Simulation summary

Crystal; Space group; Case; Functional; Remark; Result; observed
Al2Ba2PdS12Si3; #140; -; r2SCAN meta-GGA; -; "shear modulus G 12 GPa; Young's modulus 32 GPa"; -
Co3Ni2Pd; #12; -; r2SCAN meta-GGA; -; "crystal density 9.68 g/cc; E_coh per atom 4.57 eV atom⁻¹; N(EF) 0.703 per eV per atom"; -
Cu4F5LiMg5O20S5; #2; -; r2SCAN meta-GGA; -; V/N 12 Å³ per atom; -
BaN2Si; #64; -; r2SCAN+rVV10; -; K0 109 GPa; -
SiC; P-3m1; -; r2SCAN meta-GGA; -; formation energy -0.2 eV atom⁻¹; SiC (phase not stated): formation enthalpy -15 kcal/mol (298 K)
ordered InTe0.5Se0.5; #160; -; r2SCAN+rVV10; -; net magnetization 0.0 μB per atom; -
HfO3Tl2; #216; -; r2SCAN meta-GGA; -; "crystal density 7.77 g/cc; decomposition energy (negative if stable) 151 meV atom⁻¹; E_coh per atom 5.26 eV atom⁻¹"; -
Al2GaN3; #36; -; r2SCAN meta-GGA; -; computed direct gap Eg^dir 3.99 eV; Al2GaN3 (alloy, P63mc): band gap 4.87 eV (film, optical transmittance and reflectance)
Cu2MoO4; #141; -; r2SCANh; -; net magnetization 0.0 μB per atom; -
TaW2Pt; P4/nmm; -; revTPSS; -; "crystal density 19.34 g/cc; N(EF) 0.51 per eV per atom"; -
PbAl2O4; Amm2; -; r2SCAN meta-GGA; -; V/N 14 Å³ per atom; PbAl2O4 (P1): volume 14.14 Å³/atom (diffraction)
GaINa2O6; #146; -; r2SCAN meta-GGA; -; computed direct gap Eg^dir 3.38 eV; -
Ba2ClP; #166; -; r2SCAN+rVV10; -; "crystal density 4.07 g/cc; decomposition energy (negative if stable) -36 meV atom⁻¹; E_coh per atom 4.32 eV atom⁻¹"; density 4.01 g/cm³ (anti-α-NaFeO2 type)
AuCu2O3; #10; -; r2SCAN meta-GGA; -; V/N 12 Å³ per atom; -
orthorhombic LaO4Ta; -; -; HSE06 hybrid DFT; -; formation energy -3.4 eV atom⁻¹; -
Be2O7V2; #2; -; r2SCAN+rVV10; -; V/N 10 Å³ per atom; -
BaGa2Te4; #89; -; r2SCAN+rVV10; another defect is cheaper; E_form of the lowest-energy stoichiometric antisite pair 3.61 eV; -
NaAl3Ge; P4/nmm; -; r2SCAN+rVV10; -; net magnetization 0.0 μB per atom; -
BeLi2O2; #14; neutral missing O atom, μ_O at the O-rich limit; r2SCAN meta-GGA; -; formation energy E_f 7.4 eV; -
LuO2Rb; #194; -; r2SCAN+U, at the ground state's structure; -; estimated depth of the Ce³⁺ 5d level below the conduction band edge 0.53 eV; -
Bi3CsHf12In3; #164; -; r2SCAN+rVV10; -; "average surface energy γ_avg of the Wulff particle 0.40 J/m2; fractional area of the dominant set of symmetry-equivalent faces on the Wulff polyhedron 82 %; ECS flatness 8.27; Wulff shape elongation 1; equilibrium morphology sphericity 0.48"; -
I2O6Zn; #205; -; r2SCAN meta-GGA; -; net magnetization 0.0 μB per atom; -
La2Pt6Si; R-3m; (10-17) surface; DFT-LDA; -; E_surf 1.6 J/m2; -
O4ScTa; #109; -; DD-r2SCANH with spin-orbit coupling; -; computed energy gap 5.5 eV; -
InNi3S2Sn; #12; -; r2SCAN meta-GGA; -; V/N 17 Å³ per atom; -
Be24C9N4; I4/mmm; -; r2SCAN meta-GGA; -; V/N 7 Å³ per atom; -
Hf9ZrInGa3C6Sb; P3m1; -; r2SCAN meta-GGA; -; formation energy -0.9 eV atom⁻¹; -
Ti2Ir3Al; C2/m; -; r2SCAN meta-GGA; -; formation energy -1.0 eV atom⁻¹; -
As7Tc3 (110); #229; -; r2SCAN+rVV10; -; E_surf 1.2 J/m2; -
DyPdCu4; F-43m; -; r2SCAN meta-GGA; -; "crystal density 10.15 g/cc; decomposition energy (negative if stable) -30 meV atom⁻¹; N(EF) 0.62 per eV per atom"; -
SrLaAlTiO6; P4mm; -; HSE06 hybrid DFT; -; "computed direct gap Eg^dir 3.57 eV; computed band gap including spin-orbit coupling 3.23 eV"; -
FLiMgO; #187; -; HSE06 hybrid DFT; -; computed direct gap Eg^dir 6.54 eV; -